DFT results

Ag2In2Si in Cm, monoclinic, 4 GPa / PBEsol / longest distance from In to its first shell of neighbours: 3.101 Å / change in volume: -5.934 %
Cu2GaAlO4 in P-6m2 / PBE / formation energy: -1.7 eV/atom
HfTiW2Si4 in Pm, monoclinic / PET-OMat-S (machine-learned potential) / formation energy: -0.4 eV/atom
Mn7Fe4CuO16 in C222, orthorhombic / PBE+U / net magnetic moment: 0.7 μB/atom
LuSc3Ga2Al2O12 in R3, rhombohedral, +2.4% strain along [0001], no Poisson relaxation / revTPSS / theoretical band gap: 4.2 eV
Ta3Nb3Ge2 in R32, -1.5% uniaxial strain along [0001] / PET-OMAD-S (machine-learned potential) / volume: 17 Å³/atom
tetragonal BaTiO3 in P4mm / PET-OMAD-S (machine-learned potential) / volume: 13 Å³/atom; vs experimental value: volume 12.86 Å³/atom (diffraction)
CaPbSn2O6 in P4/mmm, tetragonal, lattice fixed to that of CaPbTi2O6 / r2SCAN / theoretical smallest direct gap: 4.196 eV
Rb2Pd3Se4 in Fddd, orthorhombic, +2% uniaxial deformation along [010] / PBEsol / lattice constant a: 6.282 Å / lattice constant b: 11.30 Å / lattice constant c: 26.89 Å / density: 5.609 g/cm³ / mean distance to the nearest neighbour: 2.709 Å / shortest distance from Rb to its first shell of neighbours: 3.606 Å; vs experimental value: Rb2Pd3Se4 (Fddd): a = 11.076 Å (Guinier X-ray powder diffraction, on the paper's own axes)
CaMg2Bi2 in P-3m1 / WC (remark: without LO-TO splitting) / highest zone-center phonon frequency: 234 cm-1
Ru4GeSi3 in R3, rhombohedral / revTPSS (remark: doubtful: the gap is so narrow that the bands may be inverted) / hole mass (harmonic mean over directions): 1.514 m_e
CsPdNiF5 in Imma, orthorhombic / PBE+U / formation energy: -2.3 eV/atom